{"compound": "CaLaCd₂", "space_group": "Fm3̄m", "system": "(110) surface plane, 8.1-Å-thick slab", "method": "PBE+D4", "calculated band gap [eV]": 0.0}
{"compound": "NiW", "space_group": "P4/mmm", "system": "(110) surface plane, 7.5-Å-thick slab", "method": "DFT (r2SCAN)", "surface energy [J/m2]": 2.9}
{"compound": "Al₃BN₄", "space_group": "P4̄3m", "method": "DFT (PBE)", "static permittivity": 10}
{"compound": "Hf₈C₅", "space_group": "R3̄m", "system": "neutral hafnium vacancy defect (4-fold site), 26-atom cell, C-rich growth conditions", "method": "PET-OMAD-S (machine-learned potential)", "defect formation energy [eV]": 4.3}
{"compound": "rutile tin(IV) oxide", "system": "(100) surface plane, 11.9-Å-thick slab", "measured": "SnO2 (rutile, P42/mnm): ionisation energy 8.5 eV", "method": "PBE+D3(BJ)", "ionization energy [eV]": 7.8}
{"compound": "ScGe2SbTe5", "space_group": "P3m1", "system": "Bi substituting for Ge (site 2 of 2), 1 in 8", "method": "DFT (LDA)", "remark": "doubtful: it includes the strain energy of another functional's geometry", "substitution energy [eV]": 0.5}
{"compound": "Sn₃S₅Se", "space_group": "P3m1", "system": "arsenic-for-sulfur substitution (site 5 of 5), sublattice concentration 1/20", "method": "PBE+D3", "net spin moment of the cell [μB]": 1, "largest spin moment on one atom [μB]": 0.476}
{"compound": "zirconium disulphide", "space_group": "P2₁/c", "system": "(001) surface plane, 6.2-Å-thick slab", "measured": "ZrS2 (P-3m1): ionisation energy 6.9 eV (single crystal, (001) face, photoemission threshold)", "method": "DFT (PBEsol)", "ionization energy [eV]": 6.4}
{"compound": "CrB-type niobium monoboride", "system": "(001) surface plane, 7.9-Å-thick slab", "measured": "NbB (Cmcm): work function 3.61 eV (298 K)", "method": "DFT (PBEsol)", "work function [eV]": 3.5}
{"compound": "InGaAsSb", "space_group": "R3m", "system": "neutral Sb-on-As antisite, 28-atom cell, from the pure elements", "method": "SevenNet-l3i5+D3(BJ) (machine-learned potential)", "defect formation energy [eV]": 0.4}
{"compound": "HfMoN₂", "space_group": "P6̄m2", "method": "rSCAN", "density of states within about 0.4 eV of the Fermi level [states/eV per atom]": 0.506}
{"compound": "ScInN2", "space_group": "I41/amd", "system": "(001) surface, 9.1 Å film", "method": "WC", "calculated smallest direct gap [eV]": 0.831}
{"compound": "anatase titanium(IV) oxide", "space_group": "I4₁/amd", "system": "hafnium-for-titanium substitution, sublattice concentration 1/10", "method": "MACE-MPA-0 (machine-learned potential)", "substitution energy [eV]": -1.4}
{"compound": "Ti₄AlGeC₂", "space_group": "P6̄m2", "system": "neutral aluminum vacancy defect, -1.2% biaxial strain in the (0001) plane of the ordered structure, 32-atom supercell, referenced to the pure elements", "method": "DFT (LDA)", "remark": "doubtful: it includes the strain energy of another functional's geometry", "defect formation energy [eV]": 3.2}
{"compound": "Mg2InGa3O8", "space_group": "R-3m", "system": "neutral Mg vacancy, 28-atom cell", "method": "DFT (PBEsol)", "calculated widest gap near the Fermi level [eV]": 2.587, "calculated gap between filled and empty levels [eV]": 0.000}
{"compound": "HfTa₃O₈", "space_group": "C2/m", "method": "PET-OMat-S (machine-learned potential)", "volume [Å³/atom]": 12}